Simulation summary

Q: What does DFT (PBEsol) give for wolframite-type scandium tantalate?
A: The Debye temperature from elastic constants is 482.5 K.

Task: estimate the MACE-MPA-0 (machine-learned potential) result for BGaAlP3 [Imm2].
Answer: Debye temperature from elastic constants 468.4 K

Q: What does MACE-MPA-0 (machine-learned potential) give for Pb$_{2}$MgMoO$_{6}$ [C2/m]?
A: The Debye temperature from elastic constants is 367.6 K.

Task: estimate the DFT (PBE) result for α-hafnium.
Answer: Debye temperature from elastic constants 241.6 K
Measurements on it find a Debye temperature of 252 K (compiled low-temperature limit).

Q: What does DFT (PBE) give for ordered Sc$_{0.5}$In$_{0.5}$N [P4/nmm]?
A: The Debye temperature from elastic constants is 601.4 K.

Q: What does SevenNet-0 (machine-learned potential) give for InGa$_{3}$As$_{2}$Sb$_{2}$ [Cmm2]?
A: The Debye temperature from elastic constants is 197.0 K.

Q: What does PET-MAD-S 1.6 (machine-learned potential) give for ordered In0.25Ga0.25Al0.5Sb [Cm]?
A: The Debye temperature from elastic constants is 239.1 K.

Q: What does DFT-LDA give for BiIn$_{3}$O$_{6}$ [R3]?
A: The Debye temperature from elastic constants is 365.3 K.

Task: estimate the DFT-LDA result for Hf$_{2}$IrAgSn$_{2}$ [R3m].
Answer: Debye temperature from elastic constants 278.8 K

Task: estimate the DFT (PBE) result for fcc aluminum.
Answer: Debye temperature from elastic constants 455.6 K
As measured, it has a Debye temperature of 390 K (fcc, calorimetric, approximate).

Q: What does DFT (PBEsol) give for rock-salt InN [Fm-3m]?
A: The Debye temperature from elastic constants is 498.4 K.
Measurements on InN (P63mc) find a Debye temperature of 660 K (calorimetric, fit over narrow temperature range, heat capacity Debye fit).

Task: estimate the DFT (PBE) result for TaMoN [R3m].
Answer: Debye temperature from elastic constants 346.4 K

Q: What does DFT (PBE) give for Co$_{3}$Fe [Pm$\bar{3}$m]?
A: The Debye temperature from elastic constants is 470.4 K.

Task: estimate the r2SCAN meta-GGA result for bct Sn [I4/mmm].
Answer: Debye temperature from elastic constants 101.4 K
When Sn (I41/amd) is measured, the Debye temperature is 200 K (compiled low-temperature limit).

Task: estimate the DFT (PBEsol) result for HfZrO$_{3}$Se [Pmm2].
Answer: Debye temperature from elastic constants 277.1 K

Q: What does GFN1-xTB (tight binding) give for Ge2Si [P3m1]?
A: The Debye temperature from elastic constants is 347.4 K.

Q: What does DFT (PBE) give for TaRe$_{2}$ [I4/mmm]?
A: The Debye temperature from elastic constants is 361.1 K.

Q: What does PET-MAD-S 1.6 (machine-learned potential) give for NbMo2N3 [P-6m2]?
A: The Debye temperature from elastic constants is 689.0 K.

Task: estimate the PET-OMAD-S (machine-learned potential) result for In2Ga2P3Sb [Cmm2].
Answer: Debye temperature from elastic constants 283.9 K

Task: estimate the r2SCAN meta-GGA result for Na$_{6}$SbBi [P$\bar{6}$m2].
Answer: Debye temperature from elastic constants 214.3 K

Task: estimate the PET-OMAD-S (machine-learned potential) result for PdSi$_{4}$ [Ccce].
Answer: Debye temperature from elastic constants 444.1 K

Task: estimate the DFT (PBEsol) result for LaSc$_{2}$S$_{4}$Cl [P4/mmm].
Answer: Debye temperature from elastic constants 259.6 K

Task: estimate the DFT (PBE) result for fcc nickel.
Answer: Debye temperature from elastic constants 487.1 K
In the lab, Ni (Fm-3m) shows a Debye temperature of 390 K (bulk value).

Task: estimate the PBE+D3 result for In$_{2}$AlN$_{3}$ [I$\bar{4}$m2].
Answer: Debye temperature from elastic constants 449.2 K